Calculated properties

| Crystal | Space group | Case | measured | Method | Computed smallest direct gap [eV] |
|---|---|---|---|---|---|
| TaSbO5 | Cmcm | - | - | optB86b-vdW+U | 1.223 |
| SiO2 | I41/amd | +4.5% biaxial strain in the (100) plane | unstrained SiO2 (P42/mnm): optical gap = 8.75 eV (single crystal, 290 K, optical absorption threshold) | TPSS | 6.010 |
| silicon pyrophosphate | P63/m | - | - | DFT (LDA) | 6.318 |
| PtK2C2 | P-3m1 | - | - | HSE06@PBE | 1.704 |